Task: estimate the MACE-MPA-0 (machine-learned potential) result for Lu₃NbO₇ (#63).
Answer: average volume per atom 13 Å3/atom

Q: What does hybrid DFT (HSE06) give for FeCo₃Ge (#63) (at 2 GPa)?
A: The average DOS within approximately ±0.2 eV of the Fermi level is 0.145 states/eV per atom, the spin polarization ratio near the Fermi energy is 52.07 % and the largest local magnetic moment (spin contribution) is 3.250 μ_B.

Q: What does SCAN give for InAlO₃ (#161) (-1.5% biaxial strain in the (0001) plane, other dimensions held)?
A: The effective mass of electrons is 0.33 m₀.

Task: estimate the evGW0@r2SCAN result for ordered SnTe₀.₂₅S₁.₇₅ (#156) (-1.5% biaxial strain in the (0001) plane).
Answer: calculated minimum direct energy gap 1.714 eV

Q: What does DFT (r2SCAN) give for Ni3Sn4 (P-3m1)?
A: The formation enthalpy is -0.1 eV per atom.
Experiment gives Ni3Sn4 (C2/m) a formation enthalpy of -168 kJ/mol.

Task: estimate the hybrid DFT (HSE06) result for Ba2SeH2 (I4/mmm) (+0.8% uniaxial strain along [100]).
Answer: calculated minimum direct energy gap 2.980 eV, energy relative to the unstrained structure 0.305 meV per atom and uniaxial normal stress (compression negative) 0.588 GPa

Task: estimate the DFT (r2SCAN) result for Al3NO7 (R3m).
Answer: polycrystalline shear modulus in the Voigt-Reuss-Hill approximation 71.29 GPa, Young's modulus (Voigt–Reuss–Hill average) 182.6 GPa, elastic constant C11 247.2 GPa, elastic constant C12 110.5 GPa and elastic constant C13 71.31 GPa

Task: estimate the DFT (r2SCAN) result for Pd₂Au₃CoIn₃ (#189) (at 5 GPa).
Answer: average DOS within approximately ±0.2 eV of the Fermi level 0.341 states/eV per atom, spin polarization ratio near the Fermi energy -14.78 % and largest local magnetic moment (spin contribution) 1.867 μ_B

Task: estimate the PET-OMat-S (machine-learned potential) result for Sc2Ru3Co (R-3m) (+2% uniaxial strain along [0001], other dimensions held).
Answer: energy relative to the unstrained structure 5.374 meV per atom and uniaxial normal stress (compression negative) 5.348 GPa

Q: What does r2SCAN+rVV10 give for MnNb₂S₄Se₂ (#156) (no spin)?
A: The average DOS within approximately ±0.4 eV of the Fermi level is 0.749 states/eV per atom.

Q: What does TASK give for Bi₂VAsO₈ (#82) (on the lattice of Y2VAsO8)?
A: The strong-absorption onset (α = 10 μm⁻¹) is 2.870 eV, the reflectance (589 nm) is 17.82 %, the index of refraction n for 589 nm light is 2.461, the k at 589 nm is 0.000, the index of refraction n for 193 nm light is 2.355 and the k at 193 nm is 0.984.

Task: estimate the PET-OMat-S (machine-learned potential) result for GaPd₆Te (#123).
Answer: average volume per atom 16 Å3/atom

Task: estimate the DFT (r2SCAN) result for CrCu₃ (#139) (on the lattice of CrAl3).
Answer: total magnetic moment per atom 0.0 μB per atom

Task: estimate the PET-OMat-S (machine-learned potential) result for CaCoNiGe2 (I-4m2).
Answer: bulk modulus B 86 GPa

Task: estimate the PET-MAD-S 1.6 (machine-learned potential) result for In2Al4P5Sb (P3m1) (+0.5% biaxial strain in the (10-10) plane).
Answer: energy relative to the unstrained structure 0.531 meV per atom and average in-plane normal stress (+ tensile, − compressive) 0.693 GPa

Task: estimate the DFT (LDA) result for Fe3Co2PdNi6 (Pm).
Answer: calculated VBM–CBM gap 0.0 eV

Q: What does Stillinger-Weber (force field) give for ordered Cd₀.₅Zn₀.₅Te (#115) (+1% uniaxial strain along [110])?
A: The average volume per atom is 31 Å3/atom.

Task: estimate the PET-OMAD-S (machine-learned potential) result for Cs2ScCl5 (P4/mmm).
Answer: lowest zone-centre optic mode frequency (negative when imaginary) 39.53 cm⁻¹

Q: What does mBEEF give for LaZn₂GaAl (#44) (at 8 GPa)?
A: The average DOS within approximately ±0.2 eV of the Fermi level is 0.274 states/eV per atom.

Q: What does TPSS give for Co3Ni (P-6m2) (at 8 GPa)?
A: The average DOS within approximately ±0.2 eV of the Fermi level is 0.872 states/eV per atom, the avg. Fermi velocity vF is 3.247 10⁵ m/s, the spin polarization ratio near the Fermi energy is -68.40 % and the largest local magnetic moment (spin contribution) is 1.712 μ_B.

Q: What does r2SCAN-L give for Pd2MnGa (Fm-3m) (on the lattice of Co2MnGa)?
A: The total magnetic moment per atom is 0.9 μB per atom.

Task: estimate the DFT (PBEsol) result for Ca₂CdAuZn₄ (#6) (remark: doubtful: it relaxed to a cell whose proportions differ from the given one's by over 8%).
Answer: formation enthalpy -0.3 eV per atom

Q: What does DFT (r2SCAN) give for Ta₂MoCo₈Ni (#156)?
A: The formation enthalpy is 0.0 eV per atom.

Q: What does DFT (r2SCAN) give for Hg3CdS2Se2 (Cmm2) (on the lattice of Hg3ZnS2Se2)?
A: The strong-absorption onset (α = 10 μm⁻¹) is 1.934 eV, the reflectance (589 nm) is 26.61 %, the index of refraction n for 589 nm light is 3.013, the k at 589 nm is 0.564, the index of refraction n for 193 nm light is 2.027 and the k at 193 nm is 1.554.

Task: estimate the mBEEF result for Ir3Pt (I4/mmm).
Answer: calculated VBM–CBM gap 0.0 eV

Task: estimate the DFT (r2SCAN) result for Fe₃CoSi₄ (#146) (remark: doubtful).
Answer: formation enthalpy -0.3 eV per atom

Task: estimate the GAM result for Cs₃RhH₆ (#225).
Answer: average volume per atom 20 Å3/atom

Task: estimate the hybrid DFT (HSE06) result for Ta₂W₂Co (#139) (remark: not the ground state; without LO-TO splitting).
Answer: highest optical phonon frequency at Γ 217 cm⁻¹

Task: estimate the SevenNet-l3i5 (machine-learned potential) result for SrSnSb₂O₈ (#12).
Answer: average volume per atom 16 Å3/atom

Task: estimate the PBEsol+DMFT result for NiCr₂SnO₆ (#146) (-0.75% biaxial strain in the (11-20) plane).
Answer: maximum dynamically screened moment of a d shell in the paramagnetic state 2.929 μ_B and maximum equal-time d-shell moment 3.063 μ_B

Q: What does DFT (PBEsol) give for Lu₃O (#182)?
A: The density is 11.08 g/cm³, the mean nearest-neighbour distance is 2.351 Å, the unit-cell parameter a is 5.898 Å, the unit cell dimension c is 5.383 Å and the avg. NN distance at the Lu site (2 neighbors) is 2.351 Å.

Q: What does WC give for Hg2SnGeP4 (I-4)?
A: The average volume per atom is 24 Å3/atom.